formula	symmetry	case	observed	theory	remark	result
CaCu2	Imma	-	-	optB88-vdW	-	near-Fermi-level density of states (DOS, window half-width ≈ 0.2 eV) 0.381 states/eV per atom
Ag<sub>3</sub>Au<sub>2</sub>Zn	P4/mmm, #123	same cell size and shape as Mg<sub>3</sub>Au<sub>2</sub>Zn	-	DFT-r2SCAN	-	⟨d<sub>NN</sub>⟩ 2.812 Å; average nearest-neighbor distance at the 14-coordinate Ag site 3.019 Å
C<sub>2</sub>CsCu	P4/mmm, #123	-	-	SevenNet-l3i5 (machine-learned potential)	-	V/N 28 Å3/atom
AsNb<sub>3</sub>	Pm-3n, #223	-	AsNb3 (P42/n): volume 17.22 Å³/atom (diffraction)	DFT-HSE06	-	V/N 17 Å3/atom
Mg3HgS4	P-43m	+2% biaxial strain in the (110) plane	-	PBEsol+D4	-	V/N 23 Å3/atom
N<sub>2</sub>TaW	Pmn2<sub>1</sub>, #31	-	-	PET-MAD-S 1.6 (machine-learned potential)	-	formation energy from the elements -0.5 eV atom⁻¹
In4GaAlP6	P3m1	-	-	DFT-PBEsol	-	direction-averaged hole mass m<sub>h</sub> (harmonic mean) 0.205 m_e; modulus of rigidity (Hill average) 35.47 GPa; VRH-averaged elastic modulus E 91.31 GPa; elastic modulus C<sub>11</sub> 121.0 GPa; elastic modulus C<sub>12</sub> 50.08 GPa
Fe<sub>2</sub>MnSn<sub>3</sub>	Cmmm, #65	-	-	DFT-r2SCAN	-	magnetic moment 1.3 μ_B/atom
CaCu<sub>2</sub>Zn<sub>3</sub>	P6/mmm, #191	-	-	PET-OMAD-S (machine-learned potential)	-	formation energy from the elements -0.2 eV atom⁻¹
Hf<sub>2</sub>S<sub>10</sub>Sn<sub>3</sub>	P-3m1, #164	-	-	r2SCAN+D3(BJ)	-	a-axis length 3.647 Å; c-axis length 29.62 Å; ρ<sub>calc</sub> 5.031 g/cm^3; ⟨d<sub>NN</sub>⟩ 2.557 Å; shortest center-to-vertex distance in the Sn coordination polyhedron 2.566 Å; d<sub>max</sub> from Sn to its first coordination shell 2.566 Å
In3AlP3As	Amm2	-	-	DFT-HSE06	-	ρ<sub>calc</sub> 4.489 g/cm^3; ⟨d<sub>NN</sub>⟩ 2.472 Å; a-axis length 4.137 Å; b-axis lattice constant 8.251 Å; c-axis length 11.69 Å; average nearest-neighbor distance at the 4-coordinate In site 2.560 Å
BaIn4GeSi2	P4/mmm	-	-	DFT-PBEsol	without LO-TO splitting	highest Γ-point phonon frequency 359 1/cm
STe<sub>2</sub>Ti	P2<sub>1</sub>/m, #11	-	-	r2SCAN+D3(BJ)	-	ρ<sub>calc</sub> 5.857 g/cm^3; ⟨d<sub>NN</sub>⟩ 2.566 Å; a-axis length 5.408 Å; b-axis lattice constant 3.641 Å; c-axis length 9.847 Å; conventional unit cell angle β 101.4 deg
Al4As3Bi	Amm2	-	-	DFT-r2SCAN	-	V/N 25 Å3/atom
Cd<sub>2</sub>P<sub>4</sub>SiSn	I-4, #82	-	-	DFT-PBEsol	doubtful	low-frequency dielectric constant 14
Al<sub>2</sub>BiO<sub>6</sub>Sc	R3, #146	-	-	SG4	-	direction-averaged hole mass m<sub>h</sub> (harmonic mean) 1.504 m_e; enthalpy of mixing ΔH<sub>mix</sub> from the R3c end members BiAlO<sub>3</sub> and ScAlO<sub>3</sub> 38.09 meV atom⁻¹